Q: What does HSE06 give for the BaMgO₂ (010) surface (Pnma, No. 62) (film thickness 8.7 Å)?
A: The electron affinity (EA) is 1.23 eV.

Task: estimate the LDA result for substitutional Co on the Ru site (Co_{Ru}) in RuIr₂Cu₂Al₄ (C2, No. 5) (1-in-4 replacement).
Answer: electronic density of states near the Fermi level (within about 0.4 eV) 0.681 states/eV per atom, total magnetization of the cell 0.008 μB and maximum atom-resolved spin moment 0.004 μB

Task: estimate the HSE06 result for a neutral In-site vacancy (V_{In}) in Ag₅InSn (C2/c, No. 15) (28-site supercell).
Answer: electronic density of states near the Fermi level (within about 0.4 eV) 0.242 states/eV per atom

Q: What does optB86b-vdW give for substitutional Ni on the Pd site (Ni_{Pd}) in CsCl-type PdAl (1-in-16 replacement) (remark: doubtful: it includes the strain energy of another functional's geometry)?
A: The ΔE_sub is 0.55 eV.

Q: What does r2SCAN+SOC give for Cd substituting for Cu in Mg3Y3PdCuGa (P-6) (16.7% Cd)?
A: The electronic density of states near the Fermi level (within about 0.4 eV) is 0.670 states/eV per atom.

Task: estimate the r2SCAN result for Sc4IrCu2Zn (R-3m).
Answer: electronic density of states near the Fermi level (within about 0.2 eV) 0.635 states/eV per atom

Task: estimate the r2SCAN result for neutral Ga on the Al site (Ga_{Al}) in ordered Ga₀.₇₅Al₀.₂₅P (I2₁2₁2₁, No. 24) (32-site supercell).
Answer: average outward displacement of the defect's nearest neighbors -0.002 Å and largest displacement of a host atom 0.004 Å

Q: What does HISS give for Bi substituting for Al in AgAlTe2 (I-42d) (1 in 8)?
A: The calculated largest gap near E_F is 2.035 eV and the calculated HOMO-LUMO energy gap ΔE_HL is 2.035 eV.
Experimentally, undoped AgAlTe2 (I-42d) has a band gap of 2.27 eV (300 K, room-temperature measurement quoted from Tell et al.).

Task: estimate the BEEF-vdW result for a neutral Nb vacancy (site 3 of 5) in Nb14FePt (P4/mmm) (32-atom cell, from the pure elements) (remark: doubtful: it includes the strain energy of another functional's geometry).
Answer: defect formation energy 1.83 eV

Task: estimate the r2SCAN+SOC result for PtAg (R3̄m, No. 166) (remark: doubtful: it includes the strain energy of another functional's geometry).
Answer: heat of formation -0.01 eV per atom

Task: estimate the r2SCAN+rVV10 result for substitutional Pb on the Hf site (Pb_{Hf}) in 1T-HfTe₂ (1-in-9 replacement).
Answer: electronic density of states near the Fermi level (within about 0.4 eV) 0.302 states/eV per atom

Task: estimate the N12 result for RaCrS₂ (P4/nmm, No. 129).
Answer: electronic density of states near the Fermi level (within about 0.4 eV) 0.325 states/eV per atom, electron spin polarization in an energy window around E_F 24.54 % and maximum atom-resolved spin moment 3.313 μB

Task: estimate the BEEF-vdW result for the ordered Cd₀.₆Hg₀.₄Se (112̄0) surface (R3m, No. 160) (film thickness 8.6 Å).
Answer: calculated E_g 1.01 eV

Q: What does DD-RSH-CAM give for Bi substituting for Te (site 2 of 2) in TaTe2H (R3m) (1 in 32)?
A: The calculated largest gap near E_F is 1.004 eV, the total magnetization of the cell is 1 μB and the maximum atom-resolved spin moment is 0.170 μB.

Task: estimate the PBEsol result for the Ti₃Nb₃Ge₂Si (101̄0) surface (P6̄2m, No. 189) (film thickness 17.7 Å).
Answer: WF 4.20 eV

Task: estimate the HISS result for TaW₃S₈ (Imm2, No. 44).
Answer: electronic density of states near the Fermi level (within about 0.4 eV) 0.158 states/eV per atom

Task: estimate the PBEsol result for Mo₂RuNi (I4/mmm, No. 139).
Answer: elastic stiffness coefficient c13 209.9 GPa, elastic stiffness coefficient c33 448.8 GPa, elastic stiffness coefficient c44 174.4 GPa, Poisson's ratio from the Hill-averaged bulk and shear moduli 0.298, isotropic aggregate V_P 6.554 km s⁻¹ and transverse wave speed c_T in a polycrystalline solid 3.513 km s⁻¹

Task: estimate the r2SCAN result for the CaIr₂Sn₂ (110) surface (P4/nmm, No. 129) (film thickness 8.7 Å).
Answer: specific surface energy 1.07 J/m2

Q: What does r2SCAN give for a neutral S-site vacancy (V_{S}) (site 1 of 2) in ordered Hg₀.₂Zn₀.₈S₀.₄Te₀.₆ (R3m, No. 160) (40-site supercell)?
A: The average outward displacement of the defect's nearest neighbors is -0.093 Å and the largest displacement of a host atom is 0.898 Å.

Q: What does vdW-DF-C09 give for the RbAgO₂ (100) surface (C2/c, No. 15) (film thickness 16.3 Å)?
A: The calculated E_g is 0.54 eV.

Task: estimate the r2SCAN result for substitutional Ca on the Yb site (Ca_{Yb}) in YbPdCu₄ (F4̄3m, No. 216) (1-in-4 replacement) (remark: doubtful: the average over energy may be far from the value at the Fermi level itself, and can even change the other way).
Answer: electronic density of states near the Fermi level (within about 0.4 eV) 1.703 states/eV per atom

Task: estimate the PBEsol result for SrIr₂Ge₂ (I4/mmm, No. 139).
Answer: electronic density of states near the Fermi level (within about 0.4 eV) 0.295 states/eV per atom

Task: estimate the HSE06 result for the Tl₂Cu₂SnSe₄ (110) surface (Fmm2, No. 42) (film thickness 8.0 Å).
Answer: specific surface energy 0.11 J/m2

Q: What does r2SCAN give for the CoCu₃Sn₆ (001) surface (P2₁/c, No. 14) (film thickness 9.1 Å)?
A: The specific surface energy is 0.79 J/m2.